Simulation summary

When In2AlAs2Sb (Imm2) (-2.4% biaxial strain in the (010) plane) is calculated with DFT-PBE, the mean atomic volume is 29 Å3/atom.
We ran DFT-PBE on B2 RhAl (Pm-3m) (at 7.5 GPa) and found that its mean atomic volume is 13 Å3/atom.
When LuScTaNbO₈ (P2) is calculated with SevenNet-l3i5+D3(BJ) (machine-learned potential), the mean atomic volume is 12 Å3/atom.
When NaZn₂Mg₂ (I4/mmm) is calculated with DFT (LDA), the mean atomic volume is 21 Å3/atom.
We ran DFT-PBE on Re₃C (Cmcm) (at a pressure of 6 GPa) and found that its mean atomic volume is 12 Å3/atom.
When L12 TiCo₃ is calculated with PET-OMat-S (machine-learned potential), the mean atomic volume is 11 Å3/atom. When it is measured, the volume is 11.80 Å³/atom (diffraction).
When Ga₂AlP₃ (P-3m1) is calculated with DFT-PBE, the mean atomic volume is 17 Å3/atom.
We ran DFT-PBE on TiTa (P4/mmm) and found that its mean atomic volume is 18 Å3/atom.
We ran RPBE on bcc Ti and found that its mean atomic volume is 18 Å3/atom. In the lab, Ti (Im-3m) shows a volume of 17.68 Å³/atom (298 K, diffraction).
We ran DFT-PBE on Mg₂AsI (R3m) and found that its mean atomic volume is 33 Å3/atom.
We ran PET-OMat-S (machine-learned potential) on Cd₃Pr (R-3m) (under biaxial strain of -1% in the (0001) plane) and found that its mean atomic volume is 25 Å3/atom.
We ran DFT-PBEsol on Ba₂Zr₂Co₃O₈ (I4/mmm) and found that its mean atomic volume is 13 Å3/atom.
When ordered Ga₀.₆Al₀.₄As (R3m) is calculated with PBE+rVV10L, the mean atomic volume is 23 Å3/atom.
We ran GFN1-xTB (tight binding) on B₅N₂As₃ (Imm2) and found that its mean atomic volume is 10 Å3/atom.
When La₂ScAlO₆ (I4/m) (under biaxial strain of +1% in the (100) plane) is calculated with DFT-PBEsol, the mean atomic volume is 12 Å3/atom.
When CdSnN2 (R3m) is calculated with DFT-PBE, the mean atomic volume is 16 Å3/atom.
We ran DFT (r2SCAN) on ilmenite-type LiNbO₃ and found that its mean atomic volume is 11 Å3/atom. In the lab, it shows a volume of 11.26 Å³/atom (diffraction).
When GaAl5P6 (Pm) is calculated with GFN1-xTB (tight binding), the mean atomic volume is 22 Å3/atom.
When ordered Hf₀.₇₅Zr₀.₂₅O₂ (I-42m) is calculated with MACE-MPA-0 (machine-learned potential), the mean atomic volume is 11 Å3/atom.
We ran DFT-PBE on Na₆AsPSe₈ (P-4) (under biaxial strain of +1.5% in the (001) plane) and found that its mean atomic volume is 26 Å3/atom.
When Cu₂InGaSe₄ (I-4) (uniaxial [001] strain of +3%) is calculated with DFT-PBEsol, the mean atomic volume is 23 Å3/atom.
When ordered Sn₀.₅Ge₀.₅S (P4/mmm) is calculated with vdW-DF-C09, the mean atomic volume is 22 Å3/atom.
When TiVO₄ (I-4m2) (under biaxial strain of +3.6% in the (001) plane) is calculated with DFT-PBE, the mean atomic volume is 12 Å3/atom.
We ran DFT-PBEsol on alpha′-Ag₃In (Pm-3m) (at a pressure of 5 GPa) and found that its mean atomic volume is 17 Å3/atom. Measurements on Ag3In (Pm-3m) at ambient pressure find a volume of 17.79 Å³/atom (diffraction).
When Nb is calculated with optB88-vdW, the mean atomic volume is 18 Å3/atom. Experimentally, Nb (Im-3m) has a volume of 18.56 Å³/atom (diffraction).
When Ga3PAs2 (P3m1) is calculated with PBE+D4, the mean atomic volume is 22 Å3/atom.
When ScAlCO (R3m) (at a pressure of 20 GPa) is calculated with DFT-PBEsol, the mean atomic volume is 12 Å3/atom. Measurements on ScAlCO (R-3m) at ambient pressure find a volume of 11.55 Å³/atom (293 K, diffraction).
When 4H-ZnS (P6₃mc) is calculated with Stillinger-Weber (force field), the mean atomic volume is 20 Å3/atom. When it is measured, the volume is 19.81 Å³/atom (4-layer polytype, diffraction).
We ran DFT (r2SCAN) on AuCd (P-6m2) and found that its mean atomic volume is 19 Å3/atom. In the lab, AuCd (Pm-3m) shows a volume of 18.30 Å³/atom (diffraction).
When PbGa₂H₂ (P-3m1) is calculated with SCAN, the mean atomic volume is 16 Å3/atom.
We ran SCAN on In₂Ga₂AlP₅ (R3m) (at a pressure of 0.5 GPa) and found that its mean atomic volume is 22 Å3/atom.
We ran PBE+D3(BJ) on ScBP₂ (P-3m1) (uniaxial [0001] strain of +1.5%) and found that its mean atomic volume is 14 Å3/atom.